Simulation summary

[G0W0 from HSE06] RuIn3 [P4_2/mnm], geometry optimized with r2SCAN: computed least direct gap = 1.01 eV
[CAM-B3LYP] Tb4GaSbS9 [Aea2], geometry optimized with r2SCAN (remark: 4f levels left out): computed least direct gap = 5.95 eV [observed: band gap 2.44 eV (orthorhombic)]
[HSE06 hybrid DFT] gadolinium aluminate perovskite [Pnma]: computed least direct gap = 6.92 eV [observed: optical gap 7.08 eV (host exciton energy)]
[B3LYP] titanite-type CaSi2O5 [C2/c]: computed least direct gap = 7.37 eV
[r2SCAN0] Ca2AlTaO6 [P21/c]: computed least direct gap = 7.14 eV
[mBJ] La2MgTiO6 [P21/c], on the r2SCAN structure: computed least direct gap = 4.07 eV
[HSEsol] ZnTa2O6 [P42/mnm]: computed least direct gap = 4.52 eV [observed: ZnTa2O6 (Pbcn): band gap 4.36 eV]
[rev-vdW-DF2] iron oxychloride (FeOCl) [Pmmn]: computed least direct gap = 0.36 eV
[HSE06+D3] vaesite (nickel disulfide) (remark: D3 may have made this false): computed least direct gap = 2.45 eV
[BLYP] Li2In2SiSe6 [Cc]: computed least direct gap = 1.36 eV [observed: band gap 2.54 eV (powder)]
[r2SCAN0] tetragonal CsAuCl3 perovskite [I4/mmm]: computed least direct gap = 2.48 eV
[optB86b-vdW] silver aluminum telluride (AgAlTe2) [I-42d]: computed least direct gap = 1.07 eV [observed: band gap 2.27 eV (300 K, room-temperature measurement quoted from Tell et al.)]
[B3LYP] cotunnite-type PbBr2 [Pnma]: computed least direct gap = 4.40 eV [observed: band gap 4.23 eV (from exciton spectrum)]
[vdW-DF3-opt2] β-potassium hexafluoroaluminate: computed least direct gap = 6.62 eV
[B3LYP] LiSrBO3 [P21/c]: computed least direct gap = 6.66 eV
[HSE06 hybrid DFT] dysprosium(III) sulfide (Dy2S3) [Pnma] (remark: 4f levels left out): computed least direct gap = 1.51 eV [observed: band gap 1.77 eV (orthorhombic)]
[vdW-DF2] low-temperature germanium disulfide [Fdd2]: computed least direct gap = 1.83 eV
[B3LYP] CsInCl3 [I4/m]: computed least direct gap = 3.82 eV [observed: optical gap 2.9 eV (charge-ordered distorted double perovskite, 300 K, optical absorbance in diamond anvil cell)]
[r2SCANh] Zn2Mo3O8 [P63mc]: computed least direct gap = 2.72 eV [observed: smallest direct gap 1.9 eV (single crystal, photoelectrochemical photocurrent spectrum)]
[r2SCANh] trirutile cobalt antimonate: computed least direct gap = 1.42 eV [observed: optical gap 1.82 eV (powder, UV-visible spectroscopy)]
[r2SCAN meta-GGA] Sn2Ta2O7 [Fd-3m]: computed least direct gap = 1.80 eV
[HSE06 hybrid DFT] Tl4PbTe3 [I4/mcm]: computed least direct gap = 0.40 eV [observed: band gap 0.19 eV (tetragonal, single crystal, ellipsometry / UV-vis diffuse reflectance)]
[r2SCANh] LuMnO3 [P63cm]: computed least direct gap = 2.11 eV [observed: LuMnO3 (P63cm): smallest direct gap 1.5 eV (film, direct Tauc plot)]
[optB88-vdW] monoclinic GaTe [C2/m]: computed least direct gap = 0.65 eV [observed: band gap 1.66 eV (layered, 300 K)]